| Crystal | Symmetry | Case | experimental value | Theory | Calculated band gap [eV] |
|---|---|---|---|---|---|
| TiO2 | P3221 | - | TiO2 (phase not stated): band gap = 3.1 eV (298 K) | DFT-HSE06 | 5.05 |
| NaTaSO₂ | P4/mmm, no. 123 | biaxially strained by +2% in the (110) plane | - | WC | 1.29 |
| Bi₂S₃ | - | atomically thin sheet, isotropic in-plane strain of -1% | - | WC | 1.12 |
| CuAl₅ | Pmmn, no. 59 | at a pressure of 4.5 GPa | - | DFT (LDA) | 0.00 |
| Si₂GeSn | Cm, no. 8 | uniaxial [100] strain of +1%, laterally clamped | - | DFT (LDA) | 0.00 |
| Ga₂SeS | P6̄m2, no. 187 | biaxially strained by -1.2% in the (0001) plane | - | HSE06@PBE | 2.16 |
| α-PbO | P4/nmm, no. 129 | biaxially strained by -1.5% in the (001) plane | unstrained PbO (tetragonal alpha-PbO, P4/nmm): band gap = 1.9 eV (optical measurement) | HSE06@PBE | 1.83 |
| InGaSSe | P6̄m2, no. 187 | - | - | r2SCAN+D4 | 1.02 |